First-principles data

DFT-r2SCAN run on PdCo₂Fe₂, (101) film, thickness: approx. 11 Å, indexing: ordered cell, substitution: Pt for outermost Co finished: maximum spin magnetic moment on a single atom = 3.155 Bohr magnetons
vdW-DF run on NiF₃ (112̄0) [R3̄, rhombohedral], film 4.8 angstroms in thickness finished: maximum spin magnetic moment on a single atom = 0.819 Bohr magnetons
DFT-HSE06 run on VLaO₃ [R3̄c, rhombohedral] (remark: not the ground state) finished: maximum spin magnetic moment on a single atom = 1.622 Bohr magnetons [observed: VLaO3 (distorted perovskite, Pnma): ordered moment 1.3 μB (for V, neutron scattering)]
RS-DDH run on BaSrMn2F12 [R-3m] finished: maximum spin magnetic moment on a single atom = 2.689 Bohr magnetons
DFT-r2SCAN run on H2MnOCl2 [Pnma] finished: maximum spin magnetic moment on a single atom = 4.347 Bohr magnetons
DFT-r2SCAN run on FeNaK₂O₃ [Cmme, orthorhombic] finished: maximum spin magnetic moment on a single atom = 3.659 Bohr magnetons
r2SCAN+rVV10 run on VCsSSe₂ (010) [P1̄, triclinic], film 6.6 angstroms in thickness finished: maximum spin magnetic moment on a single atom = 0.009 Bohr magnetons
DFT-r2SCAN run on TiMnF₆ (001) [Fm3̄m, cubic], film 11.9 angstroms in thickness finished: maximum spin magnetic moment on a single atom = 4.413 Bohr magnetons
DFT-HSE06 run on CrMgRbBr₆ [P312, trigonal] finished: maximum spin magnetic moment on a single atom = 3.036 Bohr magnetons
optB88-vdW run on CoCaS₂O₈ [C2/m, monoclinic] finished: maximum spin magnetic moment on a single atom = 2.621 Bohr magnetons
HSE06+D3(BJ) run on MnCoO4 [C2/m] finished: maximum spin magnetic moment on a single atom = 2.803 Bohr magnetons
MS-PBEl run on RuBaO₄F [C2/m, monoclinic] finished: maximum spin magnetic moment on a single atom = 0.526 Bohr magnetons
r2SCAN+rVV10 run on CoSb₂F₁₂ [P1̄, triclinic], sheet, 1L nanosheet finished: maximum spin magnetic moment on a single atom = 2.710 Bohr magnetons
DFT-PBEsol run on Gd₂SiO₅ [P2₁/c, monoclinic] finished: maximum spin magnetic moment on a single atom = 6.802 Bohr magnetons
DFT-HSE06 run on MgMnBi2S4Cl2 [C2/m], (010) surface, 5.7 Å film (remark: not the ground state) finished: maximum spin magnetic moment on a single atom = 4.562 Bohr magnetons
optB88-vdW run on BaLa2FeS5 [I4/mcm] finished: maximum spin magnetic moment on a single atom = 3.129 Bohr magnetons
rVV10 run on VS₂N₃Br₂ [P1̄, triclinic], S_N (q = 0) defect (site 2 of 3), 32-atom supercell (remark: doubtful: differences from other cells or methods may come from unequal k-meshes, smearings or other settings) finished: maximum spin magnetic moment on a single atom = 0.783 Bohr magnetons
DFT-r2SCAN run on alpha-Cu3V2O8 [P-1] finished: maximum spin magnetic moment on a single atom = 0.687 Bohr magnetons
r2SCAN+rVV10 run on CaCr2Se4 [P2/m] finished: maximum spin magnetic moment on a single atom = 3.089 Bohr magnetons
DFT-r2SCAN run on orthorhombic FeBiO₃ (remark: not the ground state) finished: maximum spin magnetic moment on a single atom = 4.076 Bohr magnetons [observed: FeBiO3 (R3c): ordered moment 3.75 μB (for Fe)]
DFT-PBEsol run on MgLa2VO6 [R-3], (11-20) surface, 5.5 Å film (remark: doubtful: the result may have an error that comes from the set-up or the analysis) finished: maximum spin magnetic moment on a single atom = 0.707 Bohr magnetons
HISS run on Gd₂O₃, (11-20) film, t ≈ 7 Å, outermost Gd atoms replaced with La finished: maximum spin magnetic moment on a single atom = 6.918 Bohr magnetons
WC run on CrLi₂NaO₄ (100) [I4̄2m, tetragonal], film 5.0 angstroms in thickness finished: maximum spin magnetic moment on a single atom = 0.887 Bohr magnetons
HISS run on RuRhCo [I4mm] (remark: doubtful: the cells may be in different spin or electronic states, so their differences needn't come from the stated change) finished: maximum spin magnetic moment on a single atom = 2.168 Bohr magnetons